| compound | symmetry | system | functional | remark | result | observed |
|---|---|---|---|---|---|---|
| BaAg2SiS4 | I222, orthorhombic | - | GGA-PBEsol | - | volume 22.2 Å³ per atom | - |
| ordered In0.5Ga0.5S | C2/c, monoclinic | - | PET-OMat-S+D3(BJ) (machine-learned potential) | - | elastic Debye temperature 204.5 K | - |
| ordered In0.5Ga0.25Al0.25N | P-42m, tetragonal | under biaxial strain of -3% in the (001) plane | HSE12s | - | theoretical band gap 2.08 eV | - |
| La2Rh3Al | R-3m, rhombohedral | - | HSE | - | theoretical band gap 0.00 eV | - |
| NiAs-type AlAs | P63/mmc | -2.4% biaxial strain in the (0001) plane | r²SCAN | without LO-TO splitting | top optical phonon 380 cm⁻¹ | unstrained AlAs (zinc blende, F-43m): highest zone-centre phonon = 363 cm⁻¹ (Raman) |
| CdZnGeO4 | Imma, orthorhombic | - | GGA-PBEsol | - | shear modulus (Hill average) 60.57 GPa; Young's modulus (Hill average) 159.6 GPa; Poisson's ratio (Hill average) 0.318; longitudinal speed of sound in a polycrystal 5.940 km/s; transverse speed of sound in a polycrystal 3.071 km/s | - |
| ordered Mo0.75W0.25O3 | Cm, monoclinic | under biaxial strain of -1.2% in the (001) plane | r²SCAN | - | lattice constant a 10.58 Å; lattice constant b 10.57 Å; lattice constant c 4.009 Å; density 4.918 g/cm³; mean distance to the nearest neighbour 1.754 Å; shortest distance from Mo to its first shell of neighbours 1.712 Å | - |
| SrMgSe2 | R-3m, rhombohedral | under biaxial strain of +0.5% in the (0001) plane | vdW-DF3-opt1 | - | energy relative to the unstrained cell 0.343 meV/atom; mean in-plane stress, positive in tension 0.491 GPa | - |
| Hf2Ti2CN3 | P-3m1, trigonal | - | HSE | without LO-TO splitting | top optical phonon 739 cm⁻¹ | - |
| ordered Sc2P0.5As0.5Bi | P2/m, monoclinic | pressurized to 1.5 GPa | MS2 | - | density of states within about 0.2 eV of the Fermi level 0.251 states/eV per atom | - |
| Be3Mg2CdSe6 | C2 | - | r²SCAN | - | theoretical band gap 2.97 eV | - |
| Ti5Rh4Al | P4/mmm, tetragonal | - | HSE | - | energy of formation -0.76 eV per atom | - |
| TiIr | Cmmm, orthorhombic | under biaxial strain of -0.75% in the (001) plane | r²SCAN | - | volume 14.7 Å³ per atom | unstrained TiIr (P4/mmm): volume = 15.21 Å³/atom (diffraction) |
| Rb2KNa3F6 | C2, monoclinic | - | r²SCAN | - | density 3.150 g/cm³; mean distance to the nearest neighbour 2.347 Å; lattice constant a 5.914 Å; lattice constant b 12.20 Å; lattice constant c 5.928 Å; β of the conventional cell 104.4 ° | - |
| ordered Mg0.5Zn0.5Se | Pmma, orthorhombic | - | GGA-PBEsol | - | mean electron mass 0.12 electron masses | - |
| Hg7Se6Te | R3m, rhombohedral | pressurized to 1.5 GPa | Stillinger-Weber (force field) | - | lowest optical phonon at the zone centre (negative if imaginary) 18.12 cm⁻¹ | - |
| ordered HgS0.2Se0.6Te0.2 | R3m, rhombohedral | - | PET-MAD-S 1.6 (machine-learned potential) | - | lowest optical phonon at the zone centre (negative if imaginary) 15.73 cm⁻¹ | - |
| HgAlSCl | P3m1, trigonal | - | PET-MAD-S 1.6+D3(BJ) (machine-learned potential) | - | elastic constant C44 5.24 GPa; Poisson's ratio (Hill average) 0.280 | - |
| CaMgTe2 | R-3m, rhombohedral | - | HSE | - | theoretical smallest direct gap 3.127 eV | - |
| Sc2Rh4ZnGa | P4/mmm, tetragonal | - | GGA-PBEsol | without LO-TO splitting | top optical phonon 300 cm⁻¹ | - |
| monoclinic Cu2SiS3 | - | uniaxial strain ε = +3.6% along [001] | r²SCAN | - | volume 17.7 Å³ per atom | - |
| Sc2ZrAlC | P4/mmm, tetragonal | - | HSE | - | density of states within about 0.2 eV of the Fermi level 0.317 states/eV per atom | - |
| Zr2Pt2AlSb | I-42d | - | r²SCAN | doubtful | mean electron mass 0.90 electron masses | - |
| Sc6S2Se2Te5 | C2/m, monoclinic | - | rVV10 | - | volume 27.8 Å³ per atom | - |
| VMo | Pm-3m, cubic | (1,1) superlattice | GGA-PBEsol | - | electrons' mean free path at 300 K 12.30 nm | - |
| ScRuCo2C | P4/mmm, tetragonal | - | HSE | doubtful; without LO-TO splitting | top optical phonon 603 cm⁻¹ | - |
| Pd2AuIn | P4/mmm, tetragonal | - | DFT-LDA | - | density of states within about 0.2 eV of the Fermi level 0.179 states/eV per atom | - |
| TaMoCo4 | F-43m | - | HSE | - | lowest optical phonon at the zone centre (negative if imaginary) -134.8 cm⁻¹ | - |
| ordered AlAs0.25Sb0.75 | P3m1, trigonal | - | vdW-DF-cx | doubtful: it includes the strain energy of another functional's geometry | energy of formation -0.17 eV per atom | - |
| anti-ThCr2Si2-type La2BiO2 | - | +1.6% equibiaxial strain in (001), other strain components zero | GGA-PBEsol | without LO-TO splitting | top optical phonon 414 cm⁻¹ | - |
| YOI | R-3m, rhombohedral | - | DSH | - | theoretical smallest direct gap 4.107 eV | - |
| AgAlS2 | R-3m | - | HSE | - | theoretical smallest direct gap 3.146 eV | AgAlS2 (chalcopyrite, I-42d): band gap = 3.13 eV |